Within WC, ReO3-type ScF3 (remark: doubtful) is found to have an orientationally averaged effective hole mass (harmonic average) of 3.429 mₑ.
the orthorhombic Mo2WSi6 (001) surface (#71) (4.8 Å film) was studied in DFT-PBEsol, where its surface energy per unit area equals 2.87 J/m2.
Within optB88-vdW, a nanosheet of monoclinic SnZrS4 (#10) (2 layers) is found to have an ionization potential (IP) of 6.59 eV.
Within HSE06@PBE, 6H-ZnS is found to have a calculated band gap of 3.19 eV. Experimentally, it has a band gap of 3.84 eV (6H).
Within DFT (LDA), a sheet of InGaSe2 (P3m1) (1 layer) (remark: doubtful) is found to have an ionization potential (IP) of 5.92 eV.
the orthorhombic SnSeS (110) surface (#74) (13.3 Å film) was studied in HSE06@PBE, where its E_vac − E_CBM equals 5.15 eV.
MnP-type ZrTe was studied in DFT-PBE, where its a-axis lattice constant equals 7.414 Å, its cell length b equals 3.802 Å, its c-axis lattice parameter equals 7.038 Å, its D_calc equals 7.327 g/cm³, its mean distance to the closest neighbouring atom equals 2.893 Å and its min. internuclear distance equals 2.893 Å. In the lab, ZrTe (Pnma) shows a = 7.391, b = 3.772, c = 6.943 Å (293 K, diffraction, on the paper's own axes).
Within PET-MAD-S 1.6+D3(BJ) (machine-learned potential), Zn substituting for Cd (Zn_Cd) (next to 1 S and 3 Se) in trigonal ordered CdS0.5Se0.5 (#156) (1 in 16) is found to have an energy of substitution of -0.27 eV.